| Formula | Space group | Functional | Result | expt. |
|---|---|---|---|---|
| La4BaSi3O13 | P63 | r²SCAN | ab-plane hole mass 22 m_0; c-axis hole mass mh,c 1.1 m_0 | - |
| CeNp3O8 | Cmmm | r²SCAN | c-axis hole mass mh,c 4.7 m_0; mh* along a 5.2 m_0; m*h,b 6.4 m_0 | - |
| C10H24BrN2NaO5 | C2 | r2SCAN+rVV10 | m*h,b 9.9 m_0 | - |
| Cs2MnSiS4 | Fddd | r2SCAN+rVV10 | mh* along a 8.8 m_0; m*h,b 21 m_0 | - |
| BiLi6CsO6 | R-3m | r²SCAN | ab-plane hole mass 1.7 m_0; c-axis hole mass mh,c 1.9 m_0 | - |
| Rb2MgZr2Se6 | C2/m | r2SCAN+rVV10 | m*h,b 0.41 m_0; mh* along a 0.47 m_0; out-of-plane hole effective mass (⊥ ab) 19 m_0 | - |
| DyO2H2Br | P21/m | r2SCAN+rVV10 | hole eff. mass (4° from a) 0.64 m_0; m*h,b 3.1 m_0; effective hole mass along a direction tilted 4° from the normal to the a–b plane 8.2 m_0 | - |
| C11H13FN2O5 | P-1 | r2SCAN+rVV10 | hole effective mass at 8° from [1−10] 7.3 m_0; hole effective mass at 11° from [110] 11 m_0 | - |
| Cd(H2PO2)2 | C2/c | r2SCAN+rVV10 | c-axis hole mass mh,c 3.1 m_0; m*h,b 5.8 m_0; mh* (⊥ bc plane) 6.0 m_0 | - |
| TiThBa2S6 | C2/m | r2SCAN+rVV10 | m*h,b 0.63 m_0; hole band mass in a direction inclined at 4° to [001] 1.2 m_0; effective mass of holes at 4° to the bc-plane normal 8.1 m_0 | - |
| C5H10F2N2 | C2/c | r2SCAN+rVV10 | hole band mass in a direction inclined at 11° to [001] 1.8 m_0; effective mass of holes at 11° to the bc-plane normal 10 m_0; m*h,b 21 m_0 | - |
| Ba2SiSe2S2 | P21/m | r2SCAN+rVV10 | m*h,b 0.65 m_0; hole effective mass at 2° from [101] 2.4 m_0; hole effective mass at 18° from [10−1] 15 m_0 | - |
| Li4PtSiO6 | C2 | r²SCAN | effective hole mass along a direction tilted 3° from the normal to the a–b plane 3.2 m_0; m*h,b 3.8 m_0; hole eff. mass (3° from a) 8.4 m_0 | - |
| RbTlS | P3m1 | r2SCAN+rVV10 | ab-plane hole mass 2.2 m_0; c-axis hole mass mh,c 0.67 m_0 | - |
| RhCu2RbCl8 | P-3 | r2SCAN+rVV10 | ab-plane hole mass 2.5 m_0; c-axis hole mass mh,c 6.5 m_0 | - |
| BeZn2Cl6 | C2/c | r2SCAN+rVV10 | hole eff. mass (3° from a) 3.4 m_0; m*h,b 4.0 m_0; effective hole mass along a direction tilted 3° from the normal to the a–b plane 7.1 m_0 | - |
| CoCuGeS4 | Imma | r²SCAN | m*h,b 1.1 m_0; c-axis hole mass mh,c 1.2 m_0; mh* along a 1.2 m_0 | - |
| C3H6Cl4CuN2O | P21/c | r2SCAN+rVV10 | c-axis hole mass mh,c 1.1 m_0 | - |
| IrAg3O4 | P4122 | r²SCAN | ab-plane hole mass 30 m_0; c-axis hole mass mh,c 2.6 m_0 | - |
| MnRb2O3 | Cmcm | r2SCAN+U | c-axis hole mass mh,c 1.1 m_0; m*h,b 10 m_0; mh* along a 19 m_0 | - |
| CuSe2O5 | C2/c | r2SCAN+rVV10 | hole band mass in a direction inclined at 3° to [001] 2.9 m_0; effective mass of holes at 3° to the bc-plane normal 5.7 m_0; m*h,b 7.6 m_0 | - |
| MoSb4O12 | I4/mmm | r2SCAN+U | ab-plane hole mass 6.5 m_0; c-axis hole mass mh,c 2.6 m_0 | - |
| beta-ThNa2F6 | - | r²SCAN | ab-plane hole mass 5.0 m_0; c-axis hole mass mh,c 3.1 m_0 | - |
| InTe | P-6m2 | r2SCAN+rVV10 | ab-plane hole mass 0.99 m_0; c-axis hole mass mh,c 0.097 m_0 | InTe (I4/mcm): hole mass = 0.2 m_e (in the basal plane, ARPES), hole mass = 2 m_e (along c, ARPES) |